DFT results

Within r2SCAN+rVV10, the cesium tantalum selenide CsTaSe5 in C2 is found to have a density of 5.25 g/cc, a decomposition energy ΔEd (compound minus competing phases) of 58 meV/atom and a cohesive energy per atom of 4.02 eV atom⁻¹.
LuCrSe3 in R3c was studied in r2SCAN+rVV10, where its highest magnetic moment on any atom equals 2.95 μ_B, its magnetization equals 0.30 T and its energy by which FM order is favored over the best competing order equals 12 meV per magnetic atom.
the calcium iron oxide CaFe7O12 in Immm was studied in r2SCAN+U (remark: the magnetic order is undecided), where its total magnetic moment per atom equals 0.0 μ_B/atom.
Within DFT-r2SCAN, the Pd-Pb-Bi compound PdPb7Bi2 in I4/m is found to have a volume per atom of 31 Å3/atom.
the yttrium copper zinc telluride YCuZn3Te5 in P3m1 was studied in DFT-HSE06, where its calculated minimum direct band gap equals 1.77 eV.
the lithium titanium iron hydride LiTiFeH6 in F-43m was studied in DFT-r2SCAN, where its highest magnetic moment on any atom equals 0.70 μ_B, its magnetization equals 0.20 T and its energy by which FM order is favored over the best competing order equals 60 meV per magnetic atom.
Within DFT-r2SCAN, La2O2Te in P-3m1 is found to have a density of 6.41 g/cc, a decomposition energy ΔEd (compound minus competing phases) of 111 meV/atom and a cohesive energy per atom of 6.35 eV atom⁻¹.
Within DFT-r2SCAN, the Li-Ca-Pb compound LiCaPb in P-6m2 is found to have a density of 5.46 g/cc, a decomposition energy ΔEd (compound minus competing phases) of -23 meV/atom, a cohesive energy per atom of 2.76 eV atom⁻¹ and a density of states at the Fermi level of 0.33 per eV per atom.
Within PET-OMAD corrected by PBEsol, by classical dynamics, the beryllium vanadium oxide BeV2O6 in I4/mmm (temperature: 800) is found to have a mean linear thermal expansion coefficient from 300 to 800 K by molecular dynamics with a DFT-corrected potential of -10.6 ppm/°C.
MgCuZn in P63/mmc was studied in DFT-r2SCAN, where its density equals 5.64 g/cc, its cohesive energy per atom equals 2.46 eV atom⁻¹ and its density of states at the Fermi level equals 0.268 per eV per atom.
Within DFT-r2SCAN, L10 AgAu in P4/mmm is found to have a G of 27 GPa and a Young's modulus E of 75 GPa.
Within r2SCAN+U, ZnMn(CO3)2 in R-3 is found to have a highest magnetic moment on any atom of 4.31 μ_B, a magnetization of 0.00 T and an energy by which FM order is favored over the best competing order of -1 meV per magnetic atom.
defect chalcopyrite CdGa2Te4 in I-4 was studied in r2SCAN+rVV10, where its total magnetic moment per atom equals 0.0 μ_B/atom.
Within DFT-PBE, the Y-Pd-Ga compound YPdGa2 in Cmcm is found to have a ΔHf of -0.8 eV atom⁻¹.
cinnabar HgTe was studied in a Pourbaix diagram (r2SCAN, with tabulated energies of ions and oxides), where its peak proportion of atoms other than oxygen and hydrogen passing into solution or the gas phase in the −0.7 to 0.7 V window at pH 7 equals 50 %, its PBR based on oxygen-containing solid products at the largest decomposition driving force (pH 7, −0.7 to 0.7 V) equals 0.0 and its largest thermodynamic driving force for aqueous decomposition at pH 7 over the −0.7 to 0.7 V potential window equals 0.41 eV atom⁻¹.
Ca2CoTeO6 in P21/c was studied in DFT-r2SCAN, where its total magnetic moment per atom equals 0.0 μ_B/atom.
the rubidium gold lead antimonide Rb3Au3PbSb in R3m was studied in DFT-PBE, where its volume per atom equals 37 Å3/atom.
the sodium thallium vanadium sulfide NaTl2VS4 in I-42m was studied in DFT-r2SCAN, where its total magnetic moment per atom equals 0.0 μ_B/atom.
Within DFT-HSE06, Lu3Zn3Ge2TaO14 in P321 is found to have a calculated minimum direct band gap of 5.19 eV, a calculated band gap with SOC of 5.10 eV, a density of 7.38 g/cc and a decomposition energy ΔEd (compound minus competing phases) of 78 meV/atom.
the rubidium lead bromide RbPbBr3 in Cmcm was studied in DD-RSH-CAM with spin-orbit coupling, where its calculated energy band gap equals 3.8 eV.
Within DFT-PBE, CsTlTe2 in I4/mcm is found to have a density of 5.74 g/cc, a decomposition energy ΔEd (compound minus competing phases) of 46 meV/atom and a cohesive energy per atom of 2.43 eV atom⁻¹.
the thallium lead lanthanum selenide TlPbLaSe6 in I4cm was studied in DFT-HSE06, where its calculated minimum direct band gap equals 1.63 eV.
Mn3Rh4As in R-3m was studied in DFT-r2SCAN, where its total magnetic moment per atom equals 1.8 μ_B/atom.
Within DFT-HSE06, Sn(SeO3)2 in P2_1/c is found to have a calculated minimum direct band gap of 5.25 eV.
Within r2SCAN+rVV10, LaTe2 in Pma2 is found to have a total magnetic moment per atom of 0.0 μ_B/atom.
Within DFT-r2SCAN, Cu2BeSiTe4 in I-4 is found to have a volume per atom of 25 Å3/atom.
Mg2Ni3Ga in P-3m1 was studied in DFT-r2SCAN, where its total magnetic moment per atom equals 0.1 μ_B/atom.
PdTe6Cl2 in P21/c was studied in r2SCAN+rVV10, where its total magnetic moment per atom equals 0.0 μ_B/atom.
Eu3PI3 in Cc was studied in PBEsol with Hubbard-I f levels, where its calculated Hubbard-I band gap, where it vanishes or is determined by a 4f level equals 2.0 eV.
Within DFT-PBE, the lithium calcium manganese fluoride Li2CaMnF6 in R3 is found to have a highest magnetic moment on any atom of 4.17 μ_B, a magnetization of 0.00 T and an energy by which FM order is favored over the best competing order of -20 meV per magnetic atom.
Within DFT-r2SCAN, stannite Cu2ZnSiTe4 in I-42m is found to have a ΔHf of -0.2 eV atom⁻¹.
Within DFT-HSE06, Ba2ThTiO6 in Fm-3m is found to have a total magnetic moment per atom of 0.0 μ_B/atom.